DFT results

| formula | symmetry | theory | V/N [Å³ per atom] | observed |
|---|---|---|---|---|
| cubic CuPt₃Al₁₂ | Im-3m | EAM (force field) | 15 | - |
| trigonal PdNiSeTe | P3m1 | PET-OMat-S (machine-learned potential) | 19 | - |
| monoclinic TaNbO₅ | P2₁/m | MACE-MPA-0+D3(BJ) (machine-learned potential) | 14 | - |
| triclinic CuV₂O₆ | P-1 | MACE-MPA-0 (machine-learned potential) | 14 | - |
| Ruddlesden-Popper Ba₂ZrO₄ | - | SevenNet-0 (machine-learned potential) | 18 | volume = 17.16 Å³/atom (diffraction) |
| D022 TiAl₃ | - | DFT (PBEsol) | 16 | - |
| tetragonal NbSb₅O₆ | I4/mmm | MACE-MPA-0 (machine-learned potential) | 17 | - |
| trigonal Si₅C₃ | P3m1 | DFT (PBE) | 12 | - |
| tetragonal Zr₃SnO₈ | I-42m | MACE-MPA-0+D3(BJ) (machine-learned potential) | 12 | - |
| rhombohedral TlSbTe₂ | R-3m | SevenNet-l3i5 (machine-learned potential) | 35 | volume = 32.93 Å³/atom (diffraction) |
| chalcopyrite ZnSiAs₂ | I-42d | DFT (PBE) | 22 | - |
| trigonal In₃AlGa₂N₆ | P31m | DFT-LDA | 13 | - |